Calculated properties

When NbWSiC3 (P3m1, No. 156) is calculated with r²SCAN-L, the V/N is 12.5 Å³ per atom.
We ran rMS-RPBEl on niobium ruthenium silicide (NbRuSi) (P-6m2, No. 187) and found that its V/N is 14.7 Å³ per atom.
When CaSnTe2 (P4/mmm) is calculated with PET-MAD-S 1.6 (machine-learned potential), the V/N is 32.4 Å³ per atom.
When sodium gold carbide (NaAuC2) (P4/mmm, No. 123) is calculated with r²SCAN, the V/N is 18.0 Å³ per atom.
We ran HSE06+D3 on InGa3Te3Se (P3m1, No. 156) (-0.75% biaxial strain in the (0001) plane) and found that its V/N is 30.4 Å³ per atom.
When intermetallic MoCo8 (I4/mmm, No. 139) is calculated with GGA-PBEsol, the V/N is 10.7 Å³ per atom.
We ran GGA-PBEsol on alpha-Ti (-2.4% uniaxial strain along [1-100]) and found that its V/N is 16.6 Å³ per atom. Experimentally, unstrained Ti (P63/mmc) has a volume of 17.64 Å³/atom (diffraction).
When intermetallic CdZrNi2 (P4/mmm, No. 123) is calculated with TPSS, the V/N is 15.7 Å³ per atom.
When Hf2CAs (P6_3/mmc, No. 194) is calculated with SevenNet-l3i5 (machine-learned potential), the V/N is 15.9 Å³ per atom.
When indium sulfide (InS) (Pnnm, No. 58) (-0.5% biaxial strain in the (100) plane) is calculated with GGA-PBEsol, the V/N is 23.1 Å³ per atom. When unstrained InS (Pnnm) is measured, the volume is 23.29 Å³/atom (diffraction).
When α-KrF2 (I4/mmm, No. 139) (at 8 GPa) is calculated with DFT-LDA, the V/N is 13.3 Å³ per atom.
When MgY2N (P63/mmc) is calculated with r²SCAN, the V/N is 22.2 Å³ per atom.
When rhodium indium oxide (RhInO4) (P2_1/c, No. 14) is calculated with r²SCAN, the V/N is 11.6 Å³ per atom.
We ran r²SCAN on ScCuNiSn (F-43m) and found that its V/N is 15.5 Å³ per atom.
When ordered MgTe0.25Se0.75 (Pm-3m, No. 221) (+1% biaxial strain in the (111) plane) is calculated with HISS, the V/N is 22.2 Å³ per atom.
We ran PET-OMat-S (machine-learned potential) on barium titanium nitride (BaTiN2) (I-42d, No. 122) and found that its V/N is 17.5 Å³ per atom.